compound; space group; observed; functional; result
KLiMgSe2; I-4m2; -; HSE06 hybrid DFT; "computed least direct gap 3.60 eV; computed band gap with spin-orbit coupling 3.31 eV; density 2.99 g/cm³; energy above competing phases -15 meV/atom"
BZT (Ba3ZnTa2O9); -; -; HSE06 hybrid DFT; "computed least direct gap 5.17 eV; computed band gap with spin-orbit coupling 4.92 eV"
rhombohedral BaTiO3; -; BaTiO3 (P4mm): smallest direct gap = 3.05 eV (298 K, optical absorption); HSE06 hybrid DFT; computed least direct gap 4.33 eV
SbSiTe3; P-31m; SbSiTe3 (R-3): band gap = 0.6 eV (powder, optical absorption edge); HSE06+D3; "computed least direct gap 0.67 eV; computed band gap with spin-orbit coupling 0.35 eV; density 5.95 g/cm³; energy above competing phases -21 meV/atom"
calcium molybdenum oxide (Ca3MoO6); R-3; -; HSE06 hybrid DFT; "computed least direct gap 4.11 eV; density 3.76 g/cm³; energy above competing phases -6 meV/atom"
barium vanadium oxide (Ba3V2O7); I4/mmm; -; HSE06 hybrid DFT; computed least direct gap 1.79 eV
gadolinium indium oxide (Gd3InO6); R-3; -; HSE06 hybrid DFT; "computed least direct gap 5.20 eV; computed band gap with spin-orbit coupling 4.96 eV"
Y2TeSe2; Immm; -; HSE06 hybrid DFT; "computed least direct gap 2.56 eV; computed band gap with spin-orbit coupling 1.96 eV"